Computed values

According to WC, Ta$_7$Fe$_6$ [R-3m, #166] has an average DOS within approximately ±0.4 eV of the Fermi level of 1.064 states/eV per atom, a spin polarization P close to the Fermi level of -11.73 % and a largest on-site spin moment of 1.181 Bohr magnetons.
At the PET-OMat-S (machine-learned potential) level, PbSi7C8 [P3m1] (at 10 GPa) shows a min. optical phonon freq. at Γ (imag. as negative) of 56.39 cm⁻¹.
At the PBE+D3(BJ) level, Zn4S3O [Cm] (+2.4% biaxial strain in the (010) plane, other dimensions held) shows a calculated energy band gap of 0.62 eV.
According to PBE0@PBE, GaAlO3 [R3c] (+2.4% uniaxial strain along [0001], other dimensions held) has a calculated E$_g$ (direct) of 6.199 eV. Measurements on GaAlO3 (alloy, R-3c) find a band gap of 6.45 eV (film, XPS energy-loss onset).